When trigonal Te (-4.5% uniaxial strain along [1-100], other dimensions held) is calculated with PBE+D3(BJ) (remark: without LO-TO splitting), the highest optical phonon frequency at Γ is 131 cm⁻¹. In the lab, unstrained Te (P3121) shows a highest zone-centre phonon of 141.2 cm⁻¹ (powder, Raman).
When CdSnSb2 [No. 160] is calculated with PET-OMAD-S (machine-learned potential) (remark: without LO-TO splitting), the highest optical phonon frequency at Γ is 186 cm⁻¹.
We ran PBEsol on gray antimony (Sb) (+2.4% biaxial strain in the (0001) plane) (remark: without LO-TO splitting) and found that its highest optical phonon frequency at Γ is 128 cm⁻¹. When Sb (R-3m) is measured, the highest zone-centre phonon is 150 cm⁻¹ (at room temperature, by Raman spectroscopy, on crystalline antimony of 99.999% purity).
We ran PET-OMat-S+D3(BJ) (machine-learned potential) on B1 YN (+0.8% uniaxial strain along [110]) (remark: without LO-TO splitting) and found that its highest optical phonon frequency at Γ is 199 cm⁻¹.
When ordered Sc0.5Ga0.5N [No. 166] (on the lattice of ScAlN2) is calculated with PET-OMAD-S (machine-learned potential) (remark: without LO-TO splitting), the highest optical phonon frequency at Γ is 662 cm⁻¹.
When litharge (PbO) (-1% biaxial strain in the (001) plane) is calculated with rev-vdW-DF2 (remark: without LO-TO splitting), the highest optical phonon frequency at Γ is 411 cm⁻¹.
When Ga2AlB3N6 [No. 38] is calculated with PET-MAD-S 1.6+D3(BJ) (machine-learned potential) (remark: without LO-TO splitting), the highest optical phonon frequency at Γ is 1490 cm⁻¹.
When Ba3Pb3Nb4S16 [No. 12] is calculated with PET-OMat-S (machine-learned potential) (remark: without LO-TO splitting), the highest optical phonon frequency at Γ is 461 cm⁻¹.
We ran PET-MAD-S 1.6+D3(BJ) (machine-learned potential) on AgSbF2Br2 [Pmn21] (remark: doubtful: it relaxed to a cell whose proportions differ from the given one's by over 8%; without LO-TO splitting) and found that its highest optical phonon frequency at Γ is 513 cm⁻¹.
We ran PBEsol on BaSb2O6 [No. 162] (-3.6% biaxial strain in the (11-20) plane) (remark: without LO-TO splitting) and found that its highest optical phonon frequency at Γ is 669 cm⁻¹.
When LiInTe2 [No. 156] (+2.25% biaxial strain in the (0001) plane, other dimensions held) is calculated with PBE (remark: without LO-TO splitting), the highest optical phonon frequency at Γ is 315 cm⁻¹.
When Hf2N2S [No. 194] is calculated with revPBE (remark: without LO-TO splitting), the highest optical phonon frequency at Γ is 614 cm⁻¹.